{"formula": "KAlO2", "sg": "Fd-3m", "xc": "PW91", "average volume per atom [A^3/atom]": 16.5, "observed": "KAlO2 (Pbca): volume 14.35 Å³/atom (300 K, diffraction)"}
{"formula": "cubic strontium hafnate", "xc": "GGA-PBE", "remark": "without LO-TO splitting", "highest optical phonon frequency at Γ [cm-1]": 567}
{"formula": "SiC", "sg": "P63/mmc", "xc": "r²SCAN", "remark": "doubtful: it includes the strain energy of another functional's geometry", "ΔE relative to R3m [meV per atom]": 861.0}
{"formula": "CdZn2O3", "sg": "Imm2", "case": "+2% biaxial strain in the (001) plane", "xc": "PET-MAD-S 1.6 (machine-learned potential)", "strain energy [meV per atom]": 1.924, "average in-plane stress (σxx + σyy)/2 (tensile > 0) [GPa]": 1.120}
{"formula": "AlGaMn2Pb2", "sg": "P4mm", "xc": "GGA-PBEsol", "formation energy [eV atom⁻¹]": 0.13}
{"formula": "Cl6CrMnTl2", "sg": "P4/mmm", "case": "uniaxial strain ∥ [100]: -3%", "xc": "GGA-PBE", "average volume per atom [A^3/atom]": 24.9}
{"formula": "tetragonal pentamolybdenum trisilicide", "sg": "I4/mcm", "case": "(110) biaxial strain, ε∥ = +4.5%, ε⊥ = 0", "xc": "r²SCAN", "calculated band gap [eV]": 0.00, "observed": "unstrained Mo5Si3 (I4/mcm): band gap 0 eV (metallic, no gap)"}
{"formula": "As2EuKPt2", "sg": "P-3m1", "xc": "GGA-PBEsol", "net magnetic moment μ [μB/atom]": 1.07}
{"formula": "Mg2Pb (magnesium plumbide)", "sg": "Fm-3m", "xc": "vdW-DF-cx", "average volume per atom [A^3/atom]": 27.2, "observed": "volume 26.38 Å³/atom (293 K, diffraction)"}
{"formula": "Ag6LuY", "sg": "R-3m", "xc": "SevenNet-l3i5 (machine-learned potential)", "elastic constant C11 [GPa]": 95.31, "elastic constant C12 [GPa]": 62.50, "elastic constant C13 [GPa]": 57.97, "elastic constant C33 [GPa]": 87.51, "elastic constant C44 [GPa]": 5.34}
{"formula": "BiCa4OP", "sg": "I4mm", "xc": "GGA-PBE", "me* [m0]": 0.26}
{"formula": "HfPtSe6Sn", "sg": "P3m1", "case": "using the HfTiPtSe6 cell parameters", "xc": "PBE+D3(BJ)", "density of electronic states g(E) within roughly 0.2 eV on either side of the Fermi level [states/eV per atom]": 0.139}
{"formula": "CdGa4MgO8", "sg": "F-43m", "xc": "GGA-PBEsol", "lowest optical phonon frequency at Γ (imaginary shown as negative) [cm-1]": 129.5}
{"formula": "ordered W0.5Mo0.5Si2", "sg": "C2/m", "case": "+1% biaxial strain parallel to (001)", "xc": "PW91", "calculated band gap [eV]": 0.00}
{"formula": "zincblende zinc sulfide", "sg": "F-43m", "xc": "r²SCAN", "remark": "doubtful", "me* [m0]": 0.20, "observed": "electron mass 0.34 m_e (zincblende, average mass at zone centre)"}
{"formula": "CuAu-ordered In0.5Ga0.5Sb", "sg": "P-4m2", "case": "(110) biaxial strain, ε∥ = -4.5%, ε⊥ = 0", "xc": "GGA-PBE", "nearest-neighbor distance averaged over all atoms [Å]": 2.670, "min. In–1NN distance [Å]": 2.765, "longest In bond length in the first coordination shell [Å]": 2.765}